{"compound": "monoclinic ZrTl2Br6", "space_group": "C2/m", "method": "PET-MAD-S 1.6 (machine-learned potential)", "ΔHf [eV/atom]": -1.52}
{"compound": "monoclinic ZnLi2BrCl3", "space_group": "Cm", "method": "DFT (PBEsol)", "mean high-frequency relative permittivity": 2.849, "n∞ (orientational average)": 1.688}
{"compound": "cubic TlIrTiMg", "space_group": "F-43m", "method": "PET-OMAD-S (machine-learned potential)", "G_VRH [GPa]": 12.24, "Hill Young's modulus EH [GPa]": 35.71, "elastic modulus C11 [GPa]": 143.5, "elastic modulus C12 [GPa]": 141.4, "elastic modulus C44 [GPa]": 36.07, "Poisson's ratio νH in the Hill approximation": 0.458}
{"compound": "NiFe5", "space_group": "P2/m", "method": "EAM (force field)", "lowest zone-centre optic mode frequency (negative when imaginary) [1/cm]": 83.81}
{"compound": "Co2Al2Si", "space_group": "P-3m1", "method": "HISS", "remark": "without LO-TO splitting", "ω_max(Γ) [1/cm]": 403}
{"compound": "tetragonal CuAgZnPd", "space_group": "P4mm", "method": "PET-OMAD-S (machine-learned potential)", "cell volume per atom [A^3/atom]": 13.9}
{"compound": "D022 Al3Ta", "expt.": "volume = 15.75 Å³/atom (293 K, diffraction)", "method": "HSE06 hybrid DFT", "cell volume per atom [A^3/atom]": 15.7}
{"compound": "zinc-blende ZnS", "space_group": "F-43m", "system": "uniaxial strain ∥ [110]: +3%, transverse dimensions constant", "expt.": "unstrained ZnS (cubic, F-43m): band gap = 3.67 eV (298 K)", "method": "DFT-LDA", "calculated band gap [eV]": 1.95}